Compound; Symmetry; System; experiment; Method; Remark; Result
CaGeS2; Pm; -; -; SCAN+rVV10; -; electron effective mass 0.26 electron masses
FeCu2SiS4; I-42m; -; -; rMS-RPBEl; not the ground state; magnetic moment 0.5 μB per atom
InPdAu4; C2/m; -; -; optB86b-vdW; -; density of states within about 0.2 eV of the Fermi level 0.331 states/eV per atom
ordered In0.25Al0.75As; I-42m; same cell size and shape as InAl3P4; -; WC; -; computed smallest direct gap 1.326 eV
AlB3N2As2; Cmm2; -; -; DFT (LDA); doubtful: it includes the strain energy of another functional's geometry; formation energy -0.1 eV per atom
Ir2PdGa3; P4/mmm; -; -; optB88-vdW; -; density of states within about 0.2 eV of the Fermi level 0.275 states/eV per atom
Ga2MgSr; Fm-3m; -; -; sX-LDA; -; volume 23 Å³ per atom
NaSe; P-1; -; -; DFT-HSE06; -; computed smallest direct gap 2.140 eV
double perovskite AlLiNa2H6; -; -; density 1.405 g/cm³, a = 7.406 Å (cubic elpasolite, powder, synchrotron XRD); DFT-r2SCAN; -; "density 1.474 g/cm³; mean distance to the nearest neighbour 1.923 Å; lattice constant a 7.290 Å; mean distance from Na to its 12 nearest neighbours 2.579 Å"
KVCl6; F-43m; -; -; DFT-PBEsol; -; formation energy -1.3 eV per atom
Mo4CoNb; Cmm2; under biaxial strain of +2.4% in the (001) plane, other dimensions fixed; -; PET-MAD-S 1.6 (machine-learned potential); without LO-TO splitting; highest zone-center phonon 213 cm⁻¹
HfSnS3Se; Cm; -; -; rVV10; doubtful: it relaxed to a cell whose proportions differ from the given one's by over 8%; lowest optical phonon at the zone centre (negative if imaginary) 21.92 cm⁻¹
BeCuAgGeS4; I-4; -; -; DFT-r2SCAN; -; "density 4.286 g/cm³; mean distance to the nearest neighbour 2.226 Å; lattice constant a 5.116 Å; lattice constant c 11.29 Å; mean distance from the S site to its 4 nearest neighbours 2.300 Å"
SrPdCd4; P-6m2; -; -; vdW-DF-cx; -; computed band gap 0.0 eV
In7PAs6; R3m; at 8 GPa; -; DFT-PBEsol; without LO-TO splitting; highest zone-center phonon 351 cm⁻¹
Ba5SrS2Se4; C2/m; -; -; DFT-r2SCAN; -; "mean electronic relative permittivity 4.627; long-wavelength refractive index (mean over directions) 2.151"